DFT results

Within r2SCAN+rVV10, nitrosonium tetrafluoroborate (space group P2<sub>1</sub>2<sub>1</sub>2<sub>1</sub>) is found to have a theoretical band gap of 3.5 eV.
Within HSE06, AgHg<sub>2</sub>PO<sub>4</sub> (space group Pbam) is found to have a theoretical band gap of 2.4 eV.
SrCuTeF (space group P4/nmm) was studied in HSE06, where its theoretical band gap equals 2.5 eV.
Within r2SCAN, CaY3O2N2 (space group P3m1) is found to have a theoretical band gap of 0.0 eV.
Within HSE06, BiZn(OH)Te<sub>2</sub>·5H<sub>2</sub>O (space group Cm) is found to have a theoretical band gap of 1.7 eV.
Ge<sub>9</sub>Si (space group Cmcm) was studied in HSE06, where its theoretical band gap equals 0.7 eV.
Within r2SCAN+D4, HfZr (space group R-3m) is found to have a theoretical band gap of 0.0 eV.
K<sub>2</sub>Ge<sub>2</sub>TaNbO<sub>10</sub> (space group Pc) was studied in r2SCAN, where its theoretical band gap equals 4.0 eV.
Within G0W0 with spin-orbit coupling, YAg<sub>3</sub>Se<sub>3</sub> (space group R-3) is found to have a theoretical band gap of 1.6 eV.
Within TASK, InAlP<sub>2</sub> (space group P-42c) is found to have a theoretical band gap of 2.5 eV. When In0.5Al0.5P (zincblende random alloy, F-43m) is measured, the smallest direct gap is 2.6 eV (film, low-temperature optical absorption).
Within r2SCAN+rVV10, LiCa<sub>7</sub>Y<sub>2</sub>BiS<sub>4</sub>F<sub>16</sub> (space group I4mm) is found to have a theoretical band gap of 0.6 eV.
pyrochlore lutetium titanate was studied in HSE06, where its theoretical band gap equals 4.3 eV.